Compound; Symmetry; Case; Method; Remark; Result; lab value
N4 Nb1 Ti3; R-3m, rhombohedral; (0001) in-plane biaxial strain of +1.5%; PBEsol; -; "lattice parameter a 3.040 Å; c-axis lattice parameter 58.58 Å; mass density 6.217 g cm⁻³; mean nearest-neighbour (NN) spacing 2.127 Å; shortest center-to-vertex distance in the Nb coordination polyhedron 2.191 Å; longest Nb–neighbour distance in the first coordination sphere 2.195 Å"; -
NaCl-type gallium telluride; -; pressurized to 4 GPa; PBEsol; -; "lattice parameter a 5.689 Å; mass density 7.120 g cm⁻³; mean nearest-neighbour (NN) spacing 2.844 Å; ⟨dNN⟩ (Ga site, 6-fold coordination) 2.844 Å"; GaTe (monoclinic, C2/m) at ambient pressure: density 5.44 g/cm³
Al4 Ga1 In7 N12; P3m1, trigonal; -; PBEsol; -; softest optical mode frequency at q = 0 (negative if unstable) 73.92 cm-1; -
S2 Se2 Ti1 W1; P3m1, trigonal; -; LDA; doubtful; DOS near EF (about ±0.2 eV) 0.219 states/eV per atom; -
Ni8In3Bi; P-6m2; -; vdW-DF-C09; -; DOS near EF (about ±0.4 eV) 0.722 states/eV per atom; -
WC-type NbN; P-6m2; +2.4% shear strain between [1-100] and [11-20]; WC; -; "DOS near EF (about ±0.2 eV) 0.119 states/eV per atom; total energy per atom referenced to zero strain 3.612 meV per atom; τ 4.518 GPa"; -
ordered Hg0.5Zn0.5Se; P3m1, trigonal; -; PBEsol; -; softest optical mode frequency at q = 0 (negative if unstable) 28.29 cm-1; -
TiO2 (titanium dioxide); Pnma, orthorhombic; -; HSEsol; -; calculated energy gap 4.49 eV; TiO2 (phase not stated): band gap 3.0 eV (298 K)
ordered Ge0.3Si0.7; I-4m2, tetragonal; -; optB88-vdW; -; calculated direct band gap 0.619 eV; -
BaSnGe3O9; P-6c2; at 8 GPa; WC; -; electron effective mass 0.42 m0; -
W (tungsten); Im-3m, cubic; -; GFN1-xTB (tight binding); -; bulk modulus B 283 GPa; bulk modulus 311.2 GPa (295 K, adiabatic)
Hf2 O9 Sr3 Zr1; P4/mmm, tetragonal; (001) in-plane biaxial strain of +1.5%; r2SCAN; -; mean atomic volume 14.3 Å3/atom; -
beta-germanium nitride; -; (0001) in-plane biaxial strain of +3%; PBE; -; lattice strain Δd/d0 of the (0001) planes -1.104 %; -
Sb1 Sc1 Te3; -; atomically thin sheet; PBE; -; valence band maximum below the vacuum level 5.29 eV; -
In2PI; R3m; at 0.5 GPa; PBE+D3(BJ); -; mean atomic volume 32.7 Å3/atom; -
Cd1 Cl4 Cu1; I-4, tetragonal; -; MACE-MPA-0 (machine-learned potential); -; "Hill shear modulus 4.96 GPa; Young's modulus (Voigt–Reuss–Hill average) 12.23 GPa; elastic modulus C11 17.77 GPa; elastic modulus C12 -0.88 GPa; elastic modulus C13 5.07 GPa; elastic modulus C33 14.69 GPa"; -
PbSiC2; R3m; -; BLYP; -; softest optical mode frequency at q = 0 (negative if unstable) 138.8 cm-1; -
Pb2BiVO6; Amm2; -; SevenNet-0 (machine-learned potential); -; bulk modulus B 30 GPa; -
Fe5 Ni4 Pt1; P4/mmm, tetragonal; -; PBEsol; -; mean atomic volume 11.4 Å3/atom; -
ordered Mg0.5Zn0.5Cl2; C2/m, monoclinic; (100) in-plane biaxial strain of -0.8%; MACE-MPA-0+D3(BJ) (machine-learned potential); without LO-TO splitting; highest-frequency Γ mode without LO–TO splitting 314 cm-1; -
As2 B3 Cr12 P4; Pm, monoclinic; -; PBE; -; net spin moment 0.40 μB per atom; -
Ga6 Ta1 W1; C2/m, monoclinic; -; SevenNet-l3i5 (machine-learned potential); -; ΔHf -0.04 eV per atom; -
N2 W1 Zr1; P4/mmm, tetragonal; pressurized to 1.5 GPa; PBE; -; mean atomic volume 11.1 Å3/atom; -
Sb2 Se2 Te1; R-3m, rhombohedral; (0001) in-plane biaxial strain of +1%; PBE+D3(BJ); doubtful: the gap is so narrow that the bands may be crossed or inverted; calculated energy gap 0.11 eV; -
Ba3 S2 Se1; P-6m2, hexagonal; -; PBEsol; without LO-TO splitting; highest-frequency Γ mode without LO–TO splitting 242 cm-1; -
ordered Ta0.5Nb0.5O2; P21/c, monoclinic; (100) in-plane biaxial strain of +2.4%; SevenNet-l3i5 (machine-learned potential); -; mean atomic volume 12.4 Å3/atom; -
GeBiSb3Te7; P3m1; -; rev-vdW-DF2; -; "lattice parameter a 4.325 Å; c-axis lattice parameter 23.73 Å; mass density 6.652 g cm⁻³; mean nearest-neighbour (NN) spacing 3.044 Å"; -
O14 P4 Ti1 V1; P1, triclinic; biaxially strained by +2% in the (001) plane, cell otherwise fixed; PBE; -; "max. atomic spin moment ms 0.796 μ_B; total energy per atom referenced to zero strain 4.953 meV per atom; direction-averaged in-plane stress σip (positive for tension) 2.864 GPa"; -
WMo; Cmme; -; PBEsol; -; mean atomic volume 15.5 Å3/atom; -
ordered Sn0.125Si0.375Ge0.5; P3m1, trigonal; -; rSCAN; doubtful: so small a gap may close between the k-points; calculated energy gap 0.02 eV; -
ordered AlP0.5As0.5; P-4m2, tetragonal; -; HSE06; -; calculated energy gap 1.94 eV; -
Fe1 Mn1 Pt1; P3m1, trigonal; -; SevenNet-0 (machine-learned potential); -; "elastic modulus C44 53.61 GPa; ν (Hill average) 0.346; polycrystalline P-wave velocity 5.224 km/s; shear sound speed (polycrystalline) 2.534 km/s; Debye temperature from elastic wave velocities 364.0 K"; -